Simulation summary

rev-vdW-DF2 gives hexagonal NaAs4N3O6 (P6/mmm, #191) a cell volume per atom of 15.9 Å³/atom.
HSE06 gives triclinic Cd2SnPbP3Bi (P1, #1) a theoretical minimum vertical band gap of 0.193 eV.
PET-OMat-S (machine-learned potential) gives orthorhombic NiPdSn8 (C222, #21) (remark: without LO-TO splitting) a highest Γ-point phonon frequency of 169 cm-1.
r2SCAN predicts that orthorhombic BaSiBi2 (Cmcm, #63) has a ΔH_f of -0.23 eV/atom.
OFR2 predicts that monoclinic CaO4 (C2/c, #15) (remark: doubtful: it includes the strain energy of another functional's geometry) has a ΔH_f of -1.10 eV/atom.
r2SCAN gives AgCuSnTe3 (P21/m) (+0.8% uniaxial strain along [100]) a cell volume per atom of 26.7 Å³/atom.
optB88-vdW predicts that monoclinic K2SnSeTe (P21/m, #11) (remark: doubtful: it includes the strain energy of another functional's geometry) has a ΔH_f of -0.92 eV/atom.
r2SCAN predicts that orthorhombic IrB2 (Pmmn, #59) (at 20 GPa) has a DOS within ~0.2 eV of E_F of 0.247 states/eV per atom.
r2SCAN+rVV10+SOC gives tetragonal IrPdNi4Ge4Si2 (I4mm, #107) (+1.6% (100) biaxial strain) a DOS within ~0.4 eV of E_F of 0.462 states/eV per atom.
PET-MAD-S 1.6 (machine-learned potential) predicts that cubic SrNbF6 (Fm-3m, #225) has a cell volume per atom of 21.3 Å³/atom.
r2SCAN predicts that Ge2Si2C (Imm2) (at 4 GPa) has a cell volume per atom of 16.4 Å³/atom.
In experiments on unstrained Bi2Se3 (R-3m), the volume is 28.38 Å³/atom (diffraction). PET-OMat-S+D3(BJ) (machine-learned potential) predicts that rhombohedral Bi2Se3 (under uniaxial strain of -0.5% in the [11-20] direction) has a cell volume per atom of 28.3 Å³/atom.
r2SCAN+SOC gives 2H-NbSe2 (P63/mmc) (+3% uniaxial strain along [1-100]) a DOS within ~0.2 eV of E_F of 0.931 states/eV per atom.
MN15-L predicts that tetragonal YC2 (I4/mmm, #139) (+1.8% shear deformation between [100] and [001]) has a DOS within ~0.2 eV of E_F of 0.245 states/eV per atom and a ⟨v_F⟩ of 9.696 10⁵ m/s.
PET-MAD-S 1.6 (machine-learned potential) predicts that Y2Cu2In (P4/mbm) (+0.8% uniaxial strain along [110]) has a strain energy of 0.285 meV per atom and an applied uniaxial stress (σ > 0 for tension) of 0.556 GPa.
HSE06+D3 predicts that triclinic PbH3F2NOS (P-1, #2) (at 0.5 GPa) has a cell volume per atom of 14.4 Å³/atom.